When the (001) surface of lithium copper tantalum selenide (LiCu₂TaSe₄) in P4̄2m is calculated with DFT (r2SCAN), the γ_surf is 0.3 J/m^2.
We ran hybrid DFT (HSE06) on barium magnesium fluoride (Ba₂MgF₆) in I4/mmm and found that its calculated minimum vertical gap between the valence and conduction bands is 9.03 eV.
We ran DFT (r2SCAN) on calcium terbium germanide (Ca₅Tb₄Ge₁₀) in Cmmm and found that its volumetric mass density is 5.82 g/cc, its energy relative to the most stable decomposition products is 26 meV per atom and its D(EF) is 0.29 per eV per atom.
When the (011̄2) surface of copper nickel oxide (CuNiO₂) in R3̄m is calculated with DFT (r2SCAN), the WF is 5.3 eV.
We ran r2SCAN+rVV10 on Ca2Sc2O5 in Cmcm and found that its shear modulus G is 79 GPa and its elastic modulus is 203 GPa.
We ran HSEsol on K₈Ba₇SnNb₈S₃₂ in Pm and found that its total magnetic moment per atom is 0.0 Bohr magnetons per atom.
We ran DFT (r2SCAN) on niobium germanide (NbGe) in P2₁3 and found that its volumetric mass density is 8.11 g/cc, its energy relative to the most stable decomposition products is 68 meV per atom, its cohesive energy Ec is 5.53 eV atom⁻¹ and its D(EF) is 0.36 per eV per atom.
When Li6CoAs8O24 in C2 is calculated with r2SCAN+U, the shear modulus G is 34 GPa and the elastic modulus is 86 GPa.
We ran DFT (r2SCAN) on platinum copper boride (Pt₂CuB) in P6₃/mmc and found that its formation enthalpy is -0.1 eV atom⁻¹.
When Sr4GeTe2 in I-42d is calculated with QSGW with the vertex, the vertex-corrected QSGW band gap is 1.84 eV and the minimum direct band gap from QSGW with vertex corrections is 1.84 eV.
We ran r2SCAN+rVV10 on thallium indium antimonide (TlInSb₂) in I4̄2d and found that its volumetric mass density is 6.53 g/cc, its energy relative to the most stable decomposition products is 80 meV per atom, its cohesive energy Ec is 2.66 eV atom⁻¹ and its D(EF) is 0.01 per eV per atom.
We ran a hybrid's calculation of manganese's light (HSE06 ΔSCF on r2SCAN+U's structure, scaled to measurement) on NaCa₄AlSn₃Te₄O₂₄ in P312 and found that its photon energy of Mn(II) emission is 2.47 eV.
When ZnScAlO4 in R3m is calculated with DFT (r2SCAN), the calculated VBM–CBM gap is 3.8 eV.
When the (102) surface of Hf3ZrO8 in I-42m is calculated with DFT (r2SCAN), the γ_surf is 1.8 J/m^2.
We ran r2SCAN+U on the (001) surface of KLiFe2Si4O12 in C2/m and found that its ionisation energy is 4.0 eV.
We ran r2SCAN with spin-orbit coupling on Hg₃Al₆Ge₂SiAs₁₂ in I222 and found that its relative weight of the Rashba component in the r2SCAN conduction-band-edge spin texture is 0.00 %, its fraction of the CBM spin texture along a single axis (r2SCAN) is 52 %, its overall uniaxial spin fraction at the conduction band minimum in r²SCAN is 52 % and its r2SCAN VBM valley splitting is 0.000 meV.